Simulation summary

According to r²SCAN, BaSi2 (P6/mmm) has a formation energy of -0.39 eV/atom. When BaSi2 (Pnma) is measured, the formation enthalpy is -140 kJ/mol (powder, Knudsen effusion vapour pressures). At the r²SCAN+U level, CaCrP$_{2}$O$_{7}$ (Cc, no. 9) shows a formation energy of -2.69 eV/atom. At the r²SCAN+rVV10 level, TcI3 (Pmmn) shows a formation energy of -0.17 eV/atom. According to r²SCAN+U, Li3Ti2O5 (C2/m) has a formation energy of -2.85 eV/atom.